Compound; Space group; Case; Theory; Remark; Result; measured
tetragonal TaW2; I4/mmm, no. 139; -; LDA+SOC; -; "density of states within about 0.2 eV of the Fermi level 0.407 states/eV per atom; mean Fermi velocity 7.788 10⁵ m/s"; -
9R Li; R-3m, no. 166; -; LDA; doubtful: it includes the strain energy of another functional's geometry; energy relative to the bcc structure -1.48 meV/atom; -
TaIr2Al; P4/mmm; -; AM05; -; formation energy -0.82 eV/atom; -
rhombohedral B2PSb; R3m, no. 160; uniaxial strain ∥ [0001]: -1.5%; r2SCAN+D4; -; "hole mass (harmonic mean over directions) 0.239 m_e; energy relative to the unstrained cell 3.478 meV/atom; uniaxial stress, positive in tension -5.017 GPa"; -
In4SbAs3; P-43m; -; GGA-PBEsol; -; "shear modulus (Hill average) 23.61 GPa; Young's modulus (Hill average) 61.42 GPa; highest zone-centre vibration of the computed cell 200.9 cm⁻¹; energy of mixing from InAs and InSb in the F-43m structure 17.14 meV/atom; Poisson's ratio (Hill average) 0.301; Vickers hardness (empirical estimate) 3.565 GPa"; -
zinc-blende BeTe; -; -; GW (G0W0@LDA); -; computed band gap 2.75 eV; band gap = 2.8 eV (indirect)
rock-salt ScSb; -; -; GGA-PBEsol; -; "density of states within about 0.2 eV of the Fermi level 0.183 states/eV per atom; mean Fermi velocity 7.003 10⁵ m/s; Drude plasma energy (mean over directions) 3.052 eV; resistivity times mean free path, ρλ (mean over directions) 37.29 10⁻¹⁶ Ω m²"; -
CsCl-type VRu; -; -; PET-OMat-S (machine-learned potential); -; volume 13.6 Å³/atom; volume = 13.37 Å³/atom (diffraction)